delafossite PdCoO$_{2}$ (R-3m), under uniaxial strain of -3% in the [1-100] direction by PBEsol → Fermi velocity averaged over the Fermi surface 5.082 10⁵ m/s, strain energy per atom 7.498 meV/atom, applied uniaxial stress (σ > 0 for tension) -7.819 GPa
orthorhombic La-Sc compound La$_{3}$Sc (Imm2), under uniaxial strain of -2.4% in the [010] direction by LDA → Fermi velocity averaged over the Fermi surface 1.992 10⁵ m/s
ZnSnS2 (P4mm), at 1 GPa by rev-vdW-DF2 → Fermi velocity averaged over the Fermi surface 4.576 10⁵ m/s
L12 ScIr$_{3}$ by optB86b-vdW (remark: doubtful) → Fermi velocity averaged over the Fermi surface 4.070 10⁵ m/s
cubic Y-Ga compound YGa$_{3}$ (Pm-3m) by PBE (remark: doubtful) → Fermi velocity averaged over the Fermi surface 7.628 10⁵ m/s
LiIn2Sn (Fm-3m) by r²SCAN (remark: doubtful) → Fermi velocity averaged over the Fermi surface 7.157 10⁵ m/s
L12 Ni$_{3}$Ge by PW91 → Fermi velocity averaged over the Fermi surface 1.583 10⁵ m/s, G$_{VRH}$ 82.64 GPa, polycrystalline Young's modulus (Hill) 216.3 GPa, elastic stiffness coefficient c$_{11}$ 270.1 GPa, elastic stiffness coefficient c$_{12}$ 147.1 GPa, elastic stiffness coefficient c$_{44}$ 100.7 GPa; vs observed: C11 263 GPa (single crystal), C12 143 GPa (L12), C44 103 GPa (single crystal)
cubic TlP (thallium phosphide) (Pm-3m) by LDA (remark: doubtful) → Fermi velocity averaged over the Fermi surface 9.345 10⁵ m/s
cubic Cu-In compound CuIn (Pm-3m) by PBE+D3(BJ) (remark: doubtful) → Fermi velocity averaged over the Fermi surface 11.21 10⁵ m/s
Nb3Ge (Pm-3m) by PBEsol (remark: doubtful) → Fermi velocity averaged over the Fermi surface 3.321 10⁵ m/s
monoclinic S (C2/m), external pressure of 4.5 GPa by PBEsol → Fermi velocity averaged over the Fermi surface 6.169 10⁵ m/s
Ru2PtNi (P3m1), -1.5% biaxial strain in the (0001) plane by PBEsol → Fermi velocity averaged over the Fermi surface 3.218 10⁵ m/s, strain energy per atom 10.61 meV/atom, mean biaxial stress (tension positive) -8.924 GPa